Simulation summary

Q: What does PET-OMAD-S (machine-learned potential) give for As₄Ga₇P₂Sb (R3m, No. 160)?
A: The polycrystalline shear modulus in the Voigt-Reuss-Hill approximation is 35.91 GPa, the Young's modulus (Voigt–Reuss–Hill average) is 90.85 GPa, the elastic stiffness constant C11 is 118.0 GPa, the elastic stiffness constant C12 is 40.92 GPa, the elastic stiffness constant C13 is 32.98 GPa and the elastic stiffness constant C33 is 130.3 GPa.

Task: estimate the HSE06 result for AgCuHgSiTe₄ (I4̄, No. 82).
Answer: cell volume per atom 29.9 Å³/atom

Task: estimate the r²SCAN+D4 result for trigonal silver dicyanamide (AgC₂N₃).
Answer: ε∞ (isotropic average) 3.618, zero-frequency electronic refractive index (directional average) 1.902 and optical anisotropy Δn (ne − no) 0.632

In the lab, unstrained Zr3N4 (I-43d) shows a volume of 10.94 Å³/atom (diffraction).
Q: What does HSE06 give for c-Zr3N4 (I-43d) (+1% biaxial strain in the (110) plane)?
A: The cell volume per atom is 11.1 Å³/atom.

Task: estimate the r2SCAN result for Ge₂Hf₆Ni (P6̄2m, No. 189) (uniaxially strained by -0.5% along [0001]).
Answer: average Poisson strain 0.170 %

Q: What does BEEF-vdW give for ordered W₀.₅Mo₀.₅GeSi (Cm, No. 8) (remark: doubtful: it includes the strain energy of another functional's geometry)?
A: The ΔHf is -0.17 eV atom⁻¹.

Q: What does BEEF-vdW give for SrPb3Se4 (Cmmm)?
A: The frequency of the lowest Γ-point optical mode (negative values denote imaginary frequencies) is 23.01 cm-1.

Q: What does PET-OMat-S (machine-learned potential) give for Y2IrAuC (P4/mmm)?
A: The ΔHf is -0.75 eV atom⁻¹.

In the lab, AuBiCa (F-43m) shows a volume of 26.80 Å³/atom (diffraction).
Q: What does r²SCAN+D3(BJ)-ATM give for AuBiCa (F4̄3m, No. 216)?
A: The cell volume per atom is 27.0 Å³/atom.

Task: estimate the PET-OMat-S (machine-learned potential) result for WPdCu (Cmcm).
Answer: cell volume per atom 14.3 Å³/atom

Task: estimate the PBEsol result for HfO₈Sr₂Zr₂ (C2/m, No. 12).
Answer: cell volume per atom 15.0 Å³/atom

Q: What does PET-MAD-S 1.6+D3(BJ) (machine-learned potential) give for IIrTe (P3m1, No. 156)?
A: The ΔHf is -0.31 eV atom⁻¹.